Sr-åkermanite (Sr2MgSi2O7) (P-421m), on the r2SCAN structure by PBEsol-1/2 -> calculated min. direct gap 7.67 eV
Ba2ZnV2O8 (P21/c, monoclinic) by r2SCAN0 -> calculated band gap Eg 6.36 eV
alpha-PbAlO(BO3) by r²SCAN -> bulk modulus B0 87 GPa
CsCl-type cobalt monoaluminide by HSE06+D3 -> μ_spin(Co) 1.15 μB
Ba4Ru3O10 (Cmce, orthorhombic) by vdW-DF3-opt2 -> μ_spin(Ru) 0.71 μB; vs experiment: ordered moment = 1 μB (for Ru, neutron powder diffraction)
EuMnO3 (Pnma) by r2SCAN+U -> V/N 11.4 Å3/atom; vs experiment: volume = 11.67 Å³/atom (diffraction)
antifluorite Na2S (Fm-3m) by r²SCAN -> a-axis lattice constant 6.526 Å; vs experiment: a = 6.53 Å (fluorite, X-ray diffraction)
B2 LuIr by vdW-DF3-opt2 -> μ_spin(Ir) 0.00 μB